According to PBEsol+D3, MgInAlTe4 (space group No. 82) (uniaxial strain ε = -2% along [100]) has a V/N of 32 Å3/atom.
According to HSE06+D3(BJ), BiGaTe3 (space group No. 36) has a V/N of 33 Å3/atom.
According to MS-B86bl, MgZrO3 (space group R3c) has a V/N of 12 Å3/atom.
According to DFT-HSE06, Zr2Ti2Pd3PtSi4 (space group No. 42) has a V/N of 18 Å3/atom.
At the DFT-PBEsol level, Pt3Au (space group Cmmm) shows a V/N of 15 Å3/atom.
At the DFT-PBEsol level, Ca4Po3Te (space group No. 221) ((001) plane strained biaxially by +1.2%) shows a V/N of 34 Å3/atom.
According to DFT-PBEsol, Sc2NS (space group No. 194) has a V/N of 14 Å3/atom.
According to PET-OMat-S (machine-learned potential), TiPdGe (space group No. 189) (uniaxial strain ε = -0.5% along [11-20]) has a V/N of 16 Å3/atom. As measured, unstrained TiPdGe (P-62m) has a volume of 15.52 Å³/atom (293 K, diffraction).
At the DFT-PBEsol level, SnGe2SiO8 (space group No. 10) shows a V/N of 10 Å3/atom.
At the AM05 level, CsRbC2N2 (space group No. 25) shows a V/N of 30 Å3/atom.
At the MS1 level, Ba2CN2O (space group R-3m) shows a V/N of 21 Å3/atom.
According to DFT-PBEsol, ZrAs (space group P63mc) has a V/N of 26 Å3/atom. Measurements on ZrAs (P63/mmc) find a volume of 20.16 Å³/atom (diffraction).